We ran HSE on PbKF2Br(100) surface (space group Cmcm) (5.9 Å film) and found that its surface energy is 0.27 J/m2.

When a freestanding sheet of ε-indium monoselenide (3 layers) is calculated with r2SCAN+D3(BJ), the electron affinity is 4.51 eV. In the lab, InSe (layered, R3m) shows an electron affinity of 4.45 eV (few layers).

We ran r²SCAN on neutral interstitial Au (Au_i) in In7Ag4Au (space group Amm2) (24-atom cell) and found that its density of states within about 0.4 eV of the Fermi level is 0.340 states/eV per atom.

We ran r²SCAN on Mo2W5Ta (space group I4/mmm) and found that its density of states within about 0.4 eV of the Fermi level is 0.408 states/eV per atom.

We ran GGA-PBEsol on Ag8AuPt2 (space group C2/m) and found that its lowest optical phonon at the zone centre (negative if imaginary) is 73.49 cm⁻¹.

We ran HSE on Zn3MgC4N8 (space group C2) and found that its theoretical band gap is 4.91 eV.

We ran HSE on a (100)-oriented slab of Pd4SrSi4 (about 8 Å thick (on the ordered crystal's own axes)) and found that its work function is 4.21 eV.

When a neutral Al antisite on the In site (Al_In) in AlInS2 (space group Pnma) (32-atom cell, from the pure elements) is calculated with MS-PBEl (remark: doubtful: it includes the strain energy of another functional's geometry), the defect formation energy is 0.65 eV.

We ran PET-OMat-S (machine-learned potential) on AlFe2 (space group I4/mmm) and found that its elastic constant C44 is 113.1 GPa, its Poisson's ratio (Hill average) is 0.244, its longitudinal speed of sound in a polycrystal is 5.816 km/s, its transverse speed of sound in a polycrystal is 3.384 km/s and its elastic Debye temperature is 487.4 K.

When SnMoTi (space group I4/mmm) is calculated with BLYP, the density of states within about 0.4 eV of the Fermi level is 0.867 states/eV per atom.

We ran SevenNet-0 (machine-learned potential) on NaO2Cl(100) surface (space group C2/c) (11.6 Å film) and found that its surface energy is 0.19 J/m2.

We ran r²SCAN on SnSe3 (space group P21/m) and found that its energy of formation is -0.17 eV/atom.

When the (101) surface of Ta3B2 (space group P4/mbm) (7.2 Å film) is calculated with HSE12s, the density of states within about 0.2 eV of the Fermi level is 0.361 states/eV per atom.

We ran SevenNet-l3i5 (machine-learned potential) on the (10-11) surface of SrPtO3 (space group R-3) (9.2 Å film) and found that its surface energy is 0.98 J/m2.

When MoVSe3Te (space group Imm2) is calculated with r2SCAN+D3(BJ), the energy of formation is -0.67 eV/atom.

We ran r²SCAN on CuAu6 (space group I4/mmm) (remark: doubtful: the cells may differ in a second way, such as a distortion that only some of them made, so their differences needn't come from the stated change) and found that its energy of formation is -0.02 eV/atom.

We ran HISS on a Fe-for-Cu substitution (Fe_Cu) in copper niobate (space group P-1) (1 in 4) (remark: not the ground state) and found that its theoretical gap between filled and empty levels is 0.174 eV, its net spin moment of the cell is 7 μB and its largest spin moment on one atom is 4.270 μB.

When Bi2SrO6(11-20) surface (space group P-31m) (8.4 Å film) is calculated with HSE06@PBE, the ionization energy is 8.25 eV.

We ran HSE on a Mg-for-In substitution (Mg_In) (site 3 of 3) in GaIn4Ag3Ba2 (space group C222) (1 in 12) and found that its density of states within about 0.4 eV of the Fermi level is 0.463 states/eV per atom.

We ran r²SCAN on the (110) surface of CaZn2Sb2 (space group Amm2) (12.2 Å film) (remark: doubtful: the cells may differ in a second way, such as a distortion that only some of them made, so their differences needn't come from the stated change) and found that its theoretical band gap is 0.66 eV. As measured, bulk CaZn2Sb2 (P-3m1) has a band gap of 0.26 eV (polycrystal, thermal gap from the Seebeck maximum).

When a neutral Au vacancy (Vac_Au) (next to 4 Ag and 8 Au) in AgAu6V (space group P4/mmm) (32-atom cell, from the pure elements) is calculated with HSE (remark: doubtful: it includes the strain energy of another functional's geometry), the defect formation energy is -0.22 eV.

We ran MS-PBEl on an In-for-Zn substitution (In_Zn) in ZnNiAs (space group F-43m) (1 in 8) and found that its density of states within about 0.4 eV of the Fermi level is 0.376 states/eV per atom.

When CrRbSe2(11-20) surface (space group P-3m1) (3.8 Å film) is calculated with GGA-PBEsol, the work function is 3.34 eV.

We ran vdW-DF2 on a Nb-for-Hf substitution (Nb_Hf) in a sheet of ZrHfS2Te2 (1 in 6) (remark: doubtful: it includes the strain energy of another functional's geometry) and found that its substitution energy is 1.85 eV.